In experiments on BaMoO4 (I41/a), the highest zone-centre phonon is 892 cm⁻¹ (spontaneous Raman). BaMoO4 (barium molybdate) (Pna2_1) was studied in r2SCAN+U (remark: without LO-TO splitting), where its highest phonon wavenumber at q = 0 (without LO–TO splitting) equals 919 1/cm.
In the lab, LaTaO4 (P21/c) shows a highest zone-centre phonon of 832 cm⁻¹ (polycrystal, 97.5% dense, infrared reflectivity fit). monoclinic lanthanum tantalate (P2_1/c) was studied in DFT-r2SCAN (remark: without LO-TO splitting), where its highest phonon wavenumber at q = 0 (without LO–TO splitting) equals 866 1/cm.
Within DFT-r2SCAN, M-fergusonite samarium tantalate (remark: without LO-TO splitting) is found to have a highest phonon wavenumber at q = 0 (without LO–TO splitting) of 812 1/cm.
LaSc(BO3)2 (P21) was studied in DFT-r2SCAN (remark: without LO-TO splitting), where its highest phonon wavenumber at q = 0 (without LO–TO splitting) equals 1374 1/cm.